First-principles data

With optB86b-vdW, we obtain for InCoCu2Sn8 [I4/mmm] a D(E) averaged from about 0.4 eV below to about 0.4 eV above EF of 0.548 states/eV per atom. With DFT (LDA), we obtain for LiZnCl3 [Cmc2_1, No. 36] (remark: without LO-TO splitting) an ω_max(Γ) of 368 cm⁻¹. Calculations on NbRu2Al [Fm-3m, No. 225] ((001) in-plane biaxial strain of +1.5%, no out-of-plane cell relaxation) with PET-OMat-S (machine-learned potential) yield a strain energy of 10.52 meV/atom and an average in-plane stress (tensile positive) of 7.321 GPa. With DFT-PBEsol, we obtain for La2GaTe [Cmcm, No. 63] a volume per atom of 30.1 Å³ per atom. With BEEF-vdW, we obtain for 1T-niobium ditelluride [P-3m1, No. 164] (under 1 GPa) a wavenumber of the lowest-lying optical phonon at the Brillouin zone centre (negative if imaginary) of 105.7 cm⁻¹. With DFT-PBEsol, we obtain for Ca2NiPtGa [Imm2] (at 4.5 GPa) (remark: without LO-TO splitting) an ω_max(Γ) of 252 cm⁻¹. Calculations on alpha-cristobalite silica (+2% isotropic strain within the (110) plane) with non-SCC DFTB (tight binding) yield a volume per atom of 14.1 Å³ per atom. Experiment gives unstrained SiO2 (P41212) a volume of 14.27 Å³/atom (diffraction). Calculations on ZrVGe [P4/nmm, No. 129] with DFT-PBEsol yield a D(E) averaged from about 0.2 eV below to about 0.2 eV above EF of 0.460 states/eV per atom, a VRH shear modulus G of 74.73 GPa, a Young's modulus (Voigt–Reuss–Hill average) of 194.2 GPa, a C11 of 209.9 GPa, a C12 of 175.9 GPa and a C13 of 91.60 GPa. With vdW-DF2, we obtain for Li2AgSn [F-43m, No. 216] a wavenumber of the lowest-lying optical phonon at the Brillouin zone centre (negative if imaginary) of 98.99 cm⁻¹. With DFT-HSE06, we obtain for zinc-blende CdS [F-43m] (+4.5% shear strain between [110] and [001]) a theoretical minimum direct band gap of 2.026 eV. Experimentally, unstrained CdS (sphalerite, F-43m) has a band gap of 2.42 eV (298 K). Calculations on aluminum nitride [F-43m, No. 216] ([110] axis strained uniaxially by -3%) with DFT-r2SCAN yield a theoretical minimum direct band gap of 4.794 eV. As measured, AlN (F-43m) has a smallest direct gap of 5.93 eV (film, spectroscopic ellipsometry). With PET-MAD-S 1.6 (machine-learned potential), we obtain for AlRh6Si4 [P-6m2, No. 187] a formation energy from the elements of -0.76 eV atom⁻¹. Calculations on AgAl [P2_13, No. 198] with DFT-HSE06 yield a D(E) averaged from about 0.2 eV below to about 0.2 eV above EF of 0.216 states/eV per atom. With DFT-HSE06, we obtain for TiZrB4 [P6/mmm, No. 191] a theoretical bandgap of 0.00 eV. With DFT-PBEsol, we obtain for SrSi2 [P4/nmm] (remark: doubtful: two programs disagree under PBEsol) a c-axis resistivity scaling figure of merit (ρ0λ) of 21.29 10⁻¹⁶ Ω m². With DFT-HSE06, we obtain for In3AsS3 [Cm, No. 8] ([001] axis strained uniaxially by +4.5%) a wavenumber of the lowest-lying optical phonon at the Brillouin zone centre (negative if imaginary) of 38.07 cm⁻¹. With DFT-r2SCAN, we obtain for ScIn3 [I4/mmm, No. 139] a theoretical density of 7.041 g/cm³, a mean nearest-neighbour distance of 3.065 Å, a lattice parameter a of 4.335 Å, a c-axis lattice parameter of 9.774 Å and a mean bond length between the Sc site and its 12 nearest neighbours of 3.199 Å. Calculations on CsLi2TeCl [I4mm, No. 107] with DFT-HSE06 yield a theoretical bandgap of 3.47 eV. With DFT-HSE06, we obtain for HCdOF [Pnma, No. 62] a volume per atom of 12.3 Å³ per atom. With optB86b-vdW, we obtain for Zn6SeTe5 [P-4m2] (remark: doubtful: it includes the strain energy of another functional's geometry) a formation energy from the elements of -0.44 eV atom⁻¹. With sX-LDA, we obtain for antifluorite magnesium silicide ((111) in-plane biaxial strain of +2%, no out-of-plane cell relaxation) a theoretical minimum direct band gap of 1.667 eV. In the lab, unstrained Mg2Si (Fm-3m) shows a smallest direct gap of 2.17 eV. Calculations on YTaGe [P4/nmm, No. 129] with PET-OMat-S (machine-learned potential) yield a C44 of 55.08 GPa and a Voigt-Reuss-Hill Poisson ratio ν_VRH of 0.355. Calculations on hafnium tungstate [P-3m1, No. 164] (+1.6% isotropic strain within the (0001) plane) with LDA+SOC yield a theoretical bandgap of 3.48 eV. With GFN1-xTB (tight binding), we obtain for Ge3Si7 [Imm2, No. 44] (remark: without LO-TO splitting) an ω_max(Γ) of 440 cm⁻¹. Experimentally, Ge3Si7 (alloy, Fd-3m) has a highest zone-centre phonon of 499 cm⁻¹ (film, Raman).